Calculated properties

## NaGaSe₂ (I4/mcm), (101) surface, 9.9-Å-thick slab
optB88-vdW results
VBM depth below vacuum: 5.4 eV

## MnFe2Pt3Ni6 (Pmm2), Li substituting for Ni (site 1 of 6), 16.7% Li
vdW-DF-cx results
average DOS within approximately ±0.4 eV of the Fermi level: 0.808 states/eV per atom
spin polarization P close to the Fermi level: -26.23 %
M_tot per cell: 13.3 μ_B
maximum spin magnetic moment on a single atom: 3.463 μ_B

## spinel Ni₂GeO₄
LDA results
remark: doubtful
magnetic moment: 0.6 μ_B/atom

## SnGeO4 (Pmn21), (100) surface, 9.3 Å film
SCAN results
remark: doubtful: it includes the strain energy of another functional's geometry
surface energy γ: 2.0 J m-2

## kesterite Ag₂ZnSiSe₄, (100) surface, 6.0-Å-thick slab
optB88-vdW results
electron affinity (EA): 4.1 eV

## Nb₄ZnAg₂Al₆Si₃ (Pmm2)
PET-OMat-S (machine-learned potential) results
remark: doubtful: the cell and its end members may not have kept one structure
enthalpy of mixing ΔH_mix from the Pmm2 end members Nb₄Zn₃Al₆Si₃ and Nb₄Ag₃Al₆Si₃: -19.54 meV per atom

## WSiC₂ (R3m)
SevenNet-l3i5 (machine-learned potential) results
E_f: 0.2 eV per atom

## AgNiCuAl (P4mm), (110) surface, 4.1-Å-thick slab
PET-OMat-S (machine-learned potential) results
surface energy γ: 1.3 J m-2

## Si₂CGe (P3m1), Bi atom occupying a Ge lattice site, 1 out of 9
GGA-PBEsol results
ΔE_sub: 2.5 eV

## Sn₂GeSe₆ (C2/m), neutral Se vacancy (next to 1 Ge and 2 Sn), relative to the pure elements, supercell of 27 atoms
PET-OMAD-S+D3(BJ) (machine-learned potential) results
formation enthalpy: 1.0 eV

## TiSiO4 (Cmmm)
GGA-PBEsol results
remark: doubtful
total (electronic + ionic) dielectric constant: 103
lab value: Ti0.5Si0.5O2 (alloy): static permittivity = 23 (sol-gel film calcined at 600 C, 0.5 kHz to 13 MHz, approximate)

## TiSn₃Si₄S₁₆ (I4̄m2)
PET-MAD-S 1.6+D3(BJ) (machine-learned potential) results
frequency of the highest optical mode at Γ in the computed cell: 590.4 cm-1

## Mo3CrN4 (P-3m1), neutral N interstitial, 32-atom cell, from the pure elements
GGA-PBE results
remark: doubtful
formation enthalpy: 2.4 eV

## ordered AlP₀.₂₅As₀.₇₅ (R3m), Se atom occupying a P lattice site, 1 out of 4
r²SCAN results
remark: doubtful
M_tot per cell: 0.333 μ_B
maximum spin magnetic moment on a single atom: 0.011 μ_B

## A15 Nb₃Al, Zn atom occupying an Al lattice site, 25% Zn substitution
LDA (VWN) results
average DOS within approximately ±0.4 eV of the Fermi level: 1.264 states/eV per atom

## ordered Mg₀.₅Zn₀.₅O (R3m)
HSE results
calculated direct band gap: 3.079 eV
lab value: Mg0.5Zn0.5O (alloy, P63mc): band gap = 4.5 eV (film)